Computed values

Task: estimate the HSE06@PBE result for a sheet of antimony sulfide.
Answer: calculated minimum vertical band gap 1.387 eV

Q: What does PBE give for NbTaK₂O₆ (space group P4/mmm, no. 123) ([001] axis strained uniaxially by +1.2%)?
A: The calculated minimum vertical band gap is 1.930 eV.

Q: What does PBEsol give for AlNbO4 (space group Pnc2) (-2.25% biaxial strain in the (100) plane, other dimensions held)?
A: The calculated minimum vertical band gap is 3.412 eV.

Q: What does HSE06@PBE give for Ba2In2O5 (space group Ima2) (+2% uniaxial strain along [100], other dimensions held)?
A: The calculated minimum vertical band gap is 2.183 eV.
Experiment gives Ba2In2O5 (Ima2) an optical gap of 2.94 eV (at an unstated temperature, by diffuse reflectance spectroscopy, on a polycrystal).